Within r2SCAN, Pb2O(SO4) [C2/m] is found to have a volume per atom of 15.7 Å³ per atom. Experimentally, Pb2O(SO4) (C2/m) has a volume of 15.61 Å³/atom (diffraction).
Within r2SCAN, Ir3In2S2 [R-3m] is found to have a volume per atom of 18.0 Å³ per atom.
Pd3P2S8 [P-3m1] was studied in HSE06, where its theoretical minimum vertical gap between the valence and conduction bands equals 2.80 eV.
Within r2SCAN, NaSrCoH6 [F-43m] is found to have a net magnetization of 0.00 μB/atom.
Within r2SCAN+rVV10, BS [Pnnm] is found to have a volume per atom of 12.9 Å³ per atom.
RaBaZnN2 [P4/nmm] was studied in r2SCAN+rVV10, where its shear modulus μ equals 23 GPa and its elastic modulus equals 62 GPa.
AgNbS2 [R-3m] was studied in r2SCAN+rVV10, where its E_f equals -0.91 eV/atom.
Within optB86b-vdW, SnI2 [Cmc21] is found to have an E_f of -0.48 eV/atom. Experimentally, SnI2 (C2/m) has a formation enthalpy of -34.7 kcal/mol (298 K).
Within r2SCAN, LiV2ReO9 [P3m1] is found to have a net magnetization of 0.00 μB/atom.
Within r2SCAN+rVV10, Rb2MgGeBr6 [Pc] is found to have an E_f of -1.50 eV/atom.
Sr3Ga2ON2 [I4/mmm] was studied in r2SCAN, where its ρ equals 5.07 g/cm3, its formation energy with respect to competing phases equals 25 meV/atom, its cohesive energy E_c equals 4.21 eV/atom and its total density of states (TDOS) at E_F equals 0.15 per eV per atom.
Within HSE06+D3, NaMg2InCl6 [P21/m] is found to have an E_f of -1.85 eV/atom.
CsH [Pm-3m] (carriers: holes) was studied in full matrix elements in PBEsol, on HSE06's bands, where its μ_p (full-matrix-element calculation) equals 140 cm²/(V s).
Within r2SCAN+rVV10, defect chalcopyrite CdIn2Te4 [I-4] (remark: without LO-TO splitting) is found to have an ω_max(Γ) of 177 1/cm. As measured, CdIn2Te4 (I-42m) has a highest zone-centre phonon of 169 cm⁻¹ (infrared reflectivity).
AgFeSe2 [Pna21] was studied in r2SCAN, where its site magnetic moment (max.) equals 3.45 μ_B, its magnetisation μ_0M equals 0.00 T and its min(E_non-FM) − E_FM equals -454 meV per magnetic atom.
Within PBEsol, YbIn2Te3 [I4/mmm] is found to have an energy to promote an f electron to empty band states (Hubbard-I limit) of 0.9 eV.
Within r2SCAN, alpha-Ti3SiC2 is found to have a theoretical band gap of 0.00 eV. When it is measured, the band gap is 0 eV (a metal, no gap).
Within r2SCAN, K2GaNbO5 [P63/mmc] is found to have a volume per atom of 15.0 Å³ per atom.
Within r2SCAN, Zr2ZnGa3Al2 [I4mm] is found to have a volume per atom of 17.0 Å³ per atom.
Within r2SCAN, MgInPb2 [P4/mmm] is found to have a ρ of 8.40 g/cm3, a cohesive energy E_c of 2.44 eV/atom and a total density of states (TDOS) at E_F of 0.428 per eV per atom.
Within r2SCAN+rVV10, ZrNI [C2/c] is found to have a net magnetization of 0.00 μB/atom.
Within r2SCAN+rVV10, BaPtP [P213] is found to have a volume per atom of 23.3 Å³ per atom.
Within r2SCAN, InBAs2 [I-42d] is found to have a volume per atom of 19.8 Å³ per atom.
Within r2SCAN, Rb4ZrTe3Se [Pnma] is found to have an E_f of -1.34 eV/atom.
Ba2PtCuP2 [Pmm2] (wavelength: 633, thickness: 10) was studied in PBEsol, where its minimum plasma frequency over polarization directions equals 0.66 eV, its optical reflectance for 633 nm light equals 53 %, its localized surface plasmon resonance quality factor −ε_1/ε_2 at 633 nm equals 0.19, its perceptual lightness L* equals 73, its color coordinate a* equals -1 and its b* value equals 27.
MgTiNi2Sb2 [I-42d] was studied in HSE06, where its theoretical minimum vertical gap between the valence and conduction bands equals 0.54 eV. In experiments on MgTiNi2Sb2 (alloy, F-43m), the band gap is 0.22 eV (thermal activation of electrical conductivity).
hexagonal BaTiO3 [P63/mmc] was studied in HSE06, where its theoretical band gap equals 3.32 eV. When BaTiO3 (P4mm) is measured, the band gap is 3.05 eV (ceramic, 298 K).
Within HSE06, CaZnNF [P4/nmm] is found to have a volume per atom of 12.9 Å³ per atom.
Within r2SCAN, Ag3CuS2 [Pmmn] is found to have a m*_DOS,e of 0.708 m_0, a m*_e along the lightest axis of 0.376 m_0, a largest principal value of the conduction-band effective mass tensor of 0.725 m_0, an interband spacing to the next-higher band at the electron band edge of 0.96 eV, a valence-band DOS effective mass of 0.799 m_0 and a minimum eigenvalue of the hole effective-mass tensor of 0.265 m_0.
Ca2HfTaN4 [R-3m] was studied in PBEsol with the coupling to phonons, where its electronic specific heat coefficient γ equals 5.80 mJ/(mol K²).
ReNCl4 [I4] was studied in the Bethe-Salpeter equation (on r2SCAN's bands), where its total oscillator strength per unit volume of the lowest-energy bright exciton equals 3.52 per nm³, its energy of the lowest singlet exciton relative to the lowest triplet equals 515.8 meV, its lowest bright exciton oscillator strength for optimally polarised light equals 5.3 per nm³, its S_1 exciton binding energy (BSE) equals 0.891 eV and its energy offset ΔE of the lowest optically bright exciton from the lowest singlet state equals 360 meV.
LaAsO3 [Pm-3m] was studied in r2SCAN+rVV10, where its net magnetization equals 0.00 μB/atom.